Calculations on B19 PtTi in #51 (+1.12% [100]/[010] shear strain) with r2SCAN yield a calculated band gap of 0.00 eV.
Calculations on W2Ti in #227 with vdW-DF3-opt1 yield a density of states within about 0.2 eV of the Fermi level of 0.492 states/eV per atom.
With HSE06, we obtain for SnAu2Mn2Mg in #44 (remark: not the ground state; doubtful: it relaxed to a cell whose proportions differ from the given one's by over 8%) a density of states within about 0.4 eV of the Fermi level of 0.348 states/eV per atom, a spin polarisation near the Fermi level of -33.37 %, a largest spin moment on one atom of 4.523 μB and an energy of mixing from MgMn4Sn and MgAu4Sn in the F-43m structure of -894.0 meV/atom.
Calculations on YSc3InN5 in Imm2 with PBEsol (remark: without LO-TO splitting) yield a highest zone-center phonon of 608 cm-1.
With PBEsol, we obtain for ordered Al0.5Ga1.5CO in #42 a volume of 11.9 Å³/atom.
Calculations on ZnLiNaSiSe4 in #7 with PBEsol+D3(BJ) yield a volume of 23.5 Å³/atom.
With HSE06, we obtain for SnCdPb3S5 in #160 ([0001] axis strained uniaxially by -1%) a lowest optical phonon at the zone centre (negative if imaginary) of 23.76 cm⁻¹.
Calculations on MnAu2Ga in Fm-3m (-1.2% uniaxial strain along [110]) with WC yield a magnetic moment of 0.99 μB/atom.
Calculations on Sc8Te7S5 in C2 (on the lattice of Sc8Se7S5) with r2SCAN yield a mean distance to the nearest neighbour of 2.607 Å and a mean distance from the Te site to its 4 nearest neighbours of 2.805 Å.
Calculations on ordered Sc0.5Al0.5N in #115 with PBEsol yield a lowest optical phonon at the zone centre (negative if imaginary) of 268.6 cm⁻¹, a mean lattice thermal conductivity at 300 K of 83.56 W/(m K), a lattice thermal conductivity across the c axis at 300 K of 97.33 W/(m K), a lattice thermal conductivity along the c axis at 300 K of 56.01 W/(m K) and a mean lattice thermal conductivity at 300 K with a single isotope of each element of 83.62 W/(m K).
With PBEsol, we obtain for ordered Rb0.5Cs0.5ISe3 in #6 a volume of 35.2 Å³/atom.
With PBEsol, we obtain for Sn6AuNi5 in #148 a bulk modulus of 123 GPa.
With r2SCAN, we obtain for AlTi5 in #65 a density of 4.375 g/cm³, a mean distance to the nearest neighbour of 2.868 Å, a lattice constant a of 4.071 Å, a lattice constant b of 12.26 Å, a lattice constant c of 4.050 Å and a mean distance from the Ti site to its first shell of neighbours of 3.025 Å.
With HSE06, we obtain for Cu2LaSrAs2 in #164 (cell parameters taken from SrLaPt2As2) a calculated band gap of 0.00 eV.
Calculations on PdCoHf4 in #123 with PBEsol+DMFT yield a largest lasting moment of a d shell in the paramagnet of 0.493 μB, a largest instantaneous moment of a d shell of 1.491 μB and a mass enhancement of the quasiparticles of 1.314.
Calculations on Al2ScYO6 in #148 with PBEsol yield a mean electronic relative permittivity of 3.796, a long-wavelength refractive index (mean over directions) of 1.948 and a birefringence (extraordinary less ordinary index) of 0.016.
With PBEsol, we obtain for CdLi2I4 in #12 (remark: without LO-TO splitting) a highest zone-center phonon of 314 cm-1.
With HISS, we obtain for Zr3HfC in #221 a calculated band gap of 0.00 eV.
Calculations on CuK2F2Br2 in #12 with r2SCAN+rVV10 yield a calculated band gap of 0.84 eV.
With HSE06, we obtain for CuAu2FrSe2 in #12 ([010] axis strained uniaxially by +2%) a calculated smallest direct gap of 2.412 eV.
Calculations on Zn2CuTi3 in #99 with PET-OMat-S (machine-learned potential) yield a shear modulus (Hill average) of 39.41 GPa, a Young's modulus (Hill average) of 104.9 GPa, an elastic constant C11 of 136.1 GPa, an elastic constant C12 of 69.01 GPa, an elastic constant C13 of 99.54 GPa and an elastic constant C33 of 127.5 GPa.
Calculations on ordered Cd0.2Hg0.8Te in #82 with B1WC yield a calculated band gap of 0.35 eV. When Cd0.2Hg0.8Te (alloy, F-43m) is measured, the band gap is 0.16 eV (298 K, optical absorption).
With r2SCAN, we obtain for AlMo in #129 a volume of 15.2 Å³/atom.
Calculations on GaAlAsBi in #156 with LDA yield a volume of 26.2 Å³/atom.
With r2SCAN, we obtain for LiPd7 in #225 a volume of 14.6 Å³/atom.
With HSE06, we obtain for Ag3PO4 in #164 ([11-20] axis strained uniaxially by +0.5%) a volume of 14.5 Å³/atom. Experiment gives unstrained Ag3PO4 (P-43n) a volume of 13.68 Å³/atom (diffraction).
With r2SCAN, we obtain for ordered Mg0.5Hg0.5S in #156 (remark: without LO-TO splitting) a highest zone-center phonon of 360 cm-1.
Calculations on Pt2PdSi in Fmmm with LDA yield a density of states within about 0.2 eV of the Fermi level of 0.252 states/eV per atom.
With PET-OMAD-S (machine-learned potential), we obtain for AuCuPd8 in #65 a shear modulus (Hill average) of 45.01 GPa, a Young's modulus (Hill average) of 125.2 GPa, a highest zone-centre vibration of the computed cell of 226.5 cm⁻¹, an energy of mixing from Pd4Cu and Pd4Au in the I4/mmm structure of 0.549 meV/atom, a Poisson's ratio (Hill average) of 0.391 and a longitudinal speed of sound in a polycrystal of 4.441 km/s.
Calculations on MoRhCu2 in P4/mmm with PET-MAD-S 1.6 (machine-learned potential) (remark: doubtful: the cell is unstable against strain in DFT) yield a bulk modulus of 182 GPa.
Calculations on Mg3BeS2Te2 in #160 with AK13 (remark: doubtful) yield an electron effective mass of 0.37 m_e.
With r2SCAN, we obtain for RhAu in #187 a magnetic moment of 0.51 μB/atom.